DFT results

lead hafnium oxide (PbHfO3) (space group P4mm, #99) by revTPSS -> total energy with respect to the Pm-3m structure -26.81 meV per atom
tau-Ta2Co21B6 by rVV10 -> mean density of states in a window of roughly ±0.4 eV centred on EF 1.029 states/eV per atom, DOS spin polarization near EF -37.32 %, maximum local spin moment 1.575 μB
TiSiGe (space group Pnma, #62), in the unit cell of TiNiGe by PBEsol -> ⟨dNN⟩ 2.362 angstrom, mean bond length between the Si site and its 12 nearest neighbours 2.675 angstrom
NaLiGe2 (space group C2/c, #15) by HSE06@PBE -> calculated minimum direct energy gap 0.986 eV
double perovskite LiSr2ReO6 (space group Fm-3m, #225), +3% strain along [111], no Poisson relaxation by r2SCAN -> elastic strain energy 6.455 meV per atom, uniaxial tensile stress (negative in compression) 5.485 GPa
TaW3S8 (space group P-6m2, #187) by LDA -> mean density of states in a window of roughly ±0.4 eV centred on EF 0.174 states/eV per atom
InAlSe3 (space group R3c, #161) by PBE (remark: doubtful: the gap is so narrow that the bands may be crossed or inverted) -> calculated minimum direct energy gap 0.151 eV
Ba3ZrTi2O9 (space group Pmm2, #25) by PW91 -> calculated minimum direct energy gap 2.551 eV
MnFe2Al (space group I4/mmm, #139), under an applied pressure of 6 GPa by PBEsol -> volume strain εV -2.463 %
Al4P3As (space group R3m, #160), -0.5% [11-20] uniaxial strain by PET-OMAD-S+D3(BJ) (machine-learned potential) -> elastic strain energy 0.197 meV per atom, uniaxial tensile stress (negative in compression) -0.589 GPa
ilmenite-type ZnGeO3 (space group R-3) by LDA (VWN) -> calculated energy gap 2.41 eV
WMoSe4, nanosheet, biaxial in-plane strain ε = +1% by HSE06 -> electron affinity 3.65 eV
TaSiAs (space group P4/nmm, #129), +0.5% (001) biaxial strain by PBEsol -> relative change in the (001) interplanar spacing -0.259 %
NiAl (space group R-3m), +0.8% uniaxial strain along [1-100] by PBEsol -> mean atomic volume 12.2 Å³/atom [lab value: unstrained NiAl (Pm-3m): volume = 11.96 Å³/atom (diffraction)]
TaNbCN (space group Pmm2, #25), +3% strain along [010], no Poisson relaxation by PET-OMat-S (machine-learned potential) -> elastic strain energy 15.91 meV per atom, uniaxial tensile stress (negative in compression) 14.98 GPa
SnGe (space group I-4m2, #119), -0.5% (110) biaxial strain by PBEsol -> mean density of states in a window of roughly ±0.2 eV centred on EF 0.454 states/eV per atom, average Fermi velocity 12.28 10⁵ m/s
SnMgSe2 (space group P4mm, #99), under an applied pressure of 4 GPa by rev-vdW-DF2 (remark: doubtful) -> mean density of states in a window of roughly ±0.4 eV centred on EF 0.180 states/eV per atom
hexagonal boron nitride, -2% (0001) biaxial strain by GW (G0W0 from PBE) -> calculated energy gap 5.33 eV [lab value: unstrained BN (hexagonal, P63/mmc): band gap = 5.9 eV (direct)]
GeSi7C8 (space group P3m1, #156), -1% [0001] uniaxial strain by GFN1-xTB (tight binding) -> effective mass of electrons 0.60 m_e
CoRuAl2 (space group P4/mmm) by PBE -> formation energy from the elements -0.61 eV per atom
K2S3 (space group Pnma) by PBEsol -> formation energy from the elements -0.82 eV per atom [lab value: K2S3 (orthorhombic, Cmc21): formation enthalpy = -474 kJ/mol]
PbSi5C5Sn (space group P3m1, #156) by r2SCAN (remark: doubtful: it includes the strain energy of another functional's geometry) -> formation energy from the elements 0.15 eV per atom
Be3HgO4 (space group Amm2, #38) by PBE -> mean atomic volume 10.1 Å³/atom
MgCdSSe (space group Pmm2, #25), +1% strain along [010], no Poisson relaxation by PBEsol -> ⟨dNN⟩ 2.527 angstrom, shortest center-to-vertex distance in the Mg coordination polyhedron 2.469 angstrom, longest Mg bond length in the first coordination shell 2.570 angstrom
Mn6GaAgN2 (space group Fm-3m, #225) by LDA -> formation energy from the elements -0.31 eV per atom
GeSi5 (space group Pmma, #51), under an applied pressure of 4.5 GPa by SevenNet-0 (machine-learned potential) (remark: without LO-TO splitting) -> highest optical phonon frequency at Γ 419 cm⁻¹
Co2InSb (space group P21, #4), +0.75% [001] uniaxial strain by LDA (remark: doubtful: the average over energy may be far from the value at the Fermi level itself, and can even change the other way) -> mean density of states in a window of roughly ±0.2 eV centred on EF 0.628 states/eV per atom
cubic perovskite PbSnO3 (space group Pm-3m), at 3 GPa by PBEsol -> minimum optical phonon frequency ω_min at the Γ point (imaginary modes negative) -111.9 cm⁻¹
TaSi5Ge6 (space group P-4m2, #115), under an applied pressure of 6 GPa by PBEsol -> a 3.813 angstrom, lattice parameter c 16.87 angstrom, D_calc 5.126 g/cc, ⟨dNN⟩ 2.357 angstrom, shortest center-to-vertex distance in the Ge coordination polyhedron 2.342 angstrom, longest Ge bond length in the first coordination shell 2.497 angstrom
W5Ge3Si7 (space group Fmm2, #42), +2% strain along [100], no Poisson relaxation by PBE -> mean density of states in a window of roughly ±0.4 eV centred on EF 0.179 states/eV per atom, elastic strain energy 7.228 meV per atom, uniaxial tensile stress (negative in compression) 8.086 GPa
AlBNAs (space group P3m1, #156) by r2SCAN -> effective mass of electrons 0.26 m_e
strontium nickel tungstate (Sr2NiWO6) (space group P4/mcc, #124) by LDA (remark: not the ground state; doubtful: the average over energy may be far from the value at the Fermi level itself, and can even change the other way) -> mean density of states in a window of roughly ±0.4 eV centred on EF 0.293 states/eV per atom